| Formula | Symmetry | System | Functional | Result | experiment |
|---|---|---|---|---|---|
| UMoC2 | Pnma | - | r2SCAN meta-GGA | formation enthalpy -0.38 eV per atom | - |
| K₂Ti₃F₁₀ | I4/mmm | - | r2SCAN+U | V/N 13.4 Å³/atom | - |
| LiBaSb | P6₃/mmc | - | r2SCAN+rVV10 | formation enthalpy -1.15 eV per atom | - |
| Ca₂ZrP₂Cl₂ | R-3m | - | DFT (PBE) | formation enthalpy -1.77 eV per atom | - |
| MnFe₃CoB₅ | P2₁/m | - | r2SCAN meta-GGA | magnetic moment 0.00 μB per atom | - |
| CaPd₃Cu₂As₃ | Cmcm | - | r2SCAN+rVV10 | V/N 17.1 Å³/atom | - |
| K₂BeZnAs₂ | Pmmn | - | r2SCAN+rVV10 | formation enthalpy -0.56 eV per atom | - |
| Al₂VO₄ | Cmmm | - | r2SCAN+U | magnetic moment 0.00 μB per atom | - |
| FeCo4NiPt2 | P4/mmm | - | r2SCAN meta-GGA | V/N 12.3 Å³/atom | - |
| hexagonal Gd₂O₂S | P-3m1 | - | r2SCAN+rVV10 | formation enthalpy -3.48 eV per atom | formation enthalpy -3.615 eV/atom (powder, average of compiled experimental values) |
| CaPt2Si2 | I4/mmm | - | r2SCAN meta-GGA | crystal density 9.27 g cm⁻³; energy relative to the most stable decomposition products 52 meV/atom; cohesive energy 5.52 eV per atom; DOS(E_F) 0.47 per eV per atom | - |
| PdPt2I6 | P-1 | start: r²SCAN | GW (G₀W₀@r2SCAN) | calculated energy gap 1.40 eV | - |